When RbYS2 (R-3m) is measured, the band gap is 4.04 eV (doped, band edge in photoluminescence excitation). Calculations on rhombohedral RbYS$_{2}$ in R$\bar{3}$m with PBEsol yield a calculated E$_{gap}$ of 2.22 eV.
With HSE06, we obtain for orthorhombic Na$_{4}$AgAu$_{3}$Te$_{2}$Se$_{2}$ in Fmm2 a calculated E$_{gap}$ of 0.31 eV.
Calculations on rhombohedral ordered AlTe$_{0.5}$Se$_{0.5}$ in R3m with r2SCAN+rVV10 yield a calculated E$_{gap}$ of 1.23 eV.
Calculations on the trigonal ZrWC (11$\bar{2}$0) surface in P3m1 (6.2 Å thick film) with PBE yield a calculated E$_{gap}$ of 0.00 eV.
With r2SCAN, we obtain for a (111) film of CaF$_{2}$ (calcium difluoride) (around 9 Å in thickness) a calculated E$_{gap}$ of 7.57 eV.
Calculations on the orthorhombic Ti$_{2}$VCN$_{2}$ (010) surface in Immm (4.2 Å thick film) with LDA yield a calculated E$_{gap}$ of 0.00 eV.
In the lab, HfGeTe4 (Cmc21) shows an optical gap of 0.6 eV (assuming an indirect gap, at room temperature, from a Tauc plot of absorption). With LDA, we obtain for orthorhombic HfGeTe$_{4}$ in Cmc2$_{1}$ (remark: doubtful: the gap is so narrow that the bands may be crossed or inverted) a calculated E$_{gap}$ of 0.13 eV.
With PBE, we obtain for orthorhombic ordered InSe$_{0.5}$S$_{0.5}$ in Pmn2$_{1}$ a calculated E$_{gap}$ of 1.23 eV.
With PBE+D3, we obtain for orthorhombic CdAs in Pbca a calculated E$_{gap}$ of 0.19 eV.
In experiments on bulk Zn2NCl (Pna21), the band gap is 3.21 eV. With PBE+D3(BJ), we obtain for a sheet of trigonal Zn$_{2}$NCl in P3m1 (layer count 3) a calculated E$_{gap}$ of 0.00 eV.
In experiments on bulk Pt (Fm-3m), the band gap is 0 eV (a metal, no gap). With r2SCAN, we obtain for a (110) slab of Pt (platinum) (5.6 Å thick film) a calculated E$_{gap}$ of 0.00 eV.
Experiment gives bulk InBr (Cmcm) a band gap of 2.13 eV (single crystal, 2 K, wavelength-modulated absorption). With rev-vdW-DF2, we obtain for a sheet of orthorhombic InBr (indium monobromide) in Cmcm (layer count 3) a calculated E$_{gap}$ of 1.32 eV.